According to GGA-PBEsol, orthorhombic Ni4Co4N (space group Pmm2) ((2+2) SL) has a total magnetic moment per atom of 0.8 μB per atom. At the WC level, tetragonal CdTlAu2Sc4 (space group P4/mmm) ((2+2) SL) shows a calculated band-gap energy of 0.0 eV. At the HISS level, delafossite AgAlO2 (space group R-3m) shows an average volume per atom of 11 Å3/atom. As measured, AgAlO2 (P63/mmc) has a volume of 11.09 Å³/atom (diffraction). At the r2SCAN meta-GGA level, monoclinic Ag3Cu3Ba4 (space group P2/m) ((1+1) SL) shows a ΔEf of -0.1 eV per atom. According to r2SCAN+D4, AlAs (space group P42/mnm) has a median optical excitation energy of 4.907 eV. According to GAM, CrNi3 (space group P4/mmm) has an average volume per atom of 11 Å3/atom. According to HSE06 hybrid DFT, orthorhombic IrGeP (space group Pmn21) has a calculated band-gap energy of 0.5 eV. According to HSE06 hybrid DFT, tetragonal In2SeS (space group P4/mmm) ((3+3) SL) has an average volume per atom of 24 Å3/atom. According to AM05, monoclinic MnAuS2 (space group P2/c) has a total magnetic moment per atom of 0.5 μB per atom. According to r2SCAN meta-GGA, monoclinic Cd4Mg2S4TeSe (space group Cm) has a Cd–neighbour distance averaged over the 4 closest atoms of 2.607 Å. According to WC, rhombohedral WB2 (space group R-3m) has an average DOS within approximately ±0.4 eV of the Fermi level of 0.277 states/eV per atom. According to HSE06 hybrid DFT, orthorhombic WVLa2N4 (space group Pmma) ((2+2) SL) has an average DOS within approximately ±0.4 eV of the Fermi level of 0.277 states/eV per atom. At the PET-MAD-S 1.6 (machine-learned potential) level, tetragonal In2Au (space group I4/mcm) shows an average volume per atom of 22 Å3/atom. Experiment gives In2Au (Fm-3m) a volume of 22.91 Å³/atom (diffraction). According to HISS, tetragonal Ga2CoMgBa (space group P4/mmm) has an average DOS within approximately ±0.4 eV of the Fermi level of 0.431 states/eV per atom. At the MACE-MPA-0 (machine-learned potential) level, orthorhombic Ga3AsSb2 (space group F222) shows a ΔEf of 0.0 eV per atom. According to GGA-PBEsol, TiSnS4 (space group P2221) (2 + 2 superlattice) has an electron effective mass m* of 0.66 m₀. At the HSE06+D3 level, a two-dimensional structure of MgCaSbI (bilayer, 180° twist, I on top of I) shows an a-axis length of 4.603 Å, a mean distance to the closest neighbouring atom of 2.988 Å, a thickness d from the bottommost to the topmost atom of 26.26 Å and a distance between the centres of the two layers of 15.25 Å. According to r2SCAN meta-GGA, orthorhombic Nb2SeS (space group Pmm2) ((3+3) SL) has an average DOS within approximately ±0.4 eV of the Fermi level of 0.614 states/eV per atom. According to HSE06+D3, a two-dimensional structure of SiP (bilayer, parallel stacking, P over P) has an electron affinity of 4.4 eV. At the GGA-PBEsol level, tetragonal Cu6CrHf (space group P4/mmm) ((1+1) SL) shows a near-EF spin polarization of -4.02 %. According to PET-MAD-S 1.6 (machine-learned potential), tetragonal GaOs4 (space group I4/m) has a bulk modulus B of 322 GPa. According to GGA-PBEsol, cubic Cu3Pt (space group Pm-3m) has an average volume per atom of 12 Å3/atom. At the GGA-PBEsol level, tetragonal Pt2NdSi2 (space group I4/mmm) shows an average DOS within approximately ±0.4 eV of the Fermi level of 1.691 states/eV per atom, a near-EF spin polarization of 60.54 % and a maximum site-projected spin moment of 2.994 μ_B. At the DFT-LDA level, YBiIn2O6 (space group P-3m1) (1 + 1 superlattice) shows an electron effective mass m* of 0.44 m₀.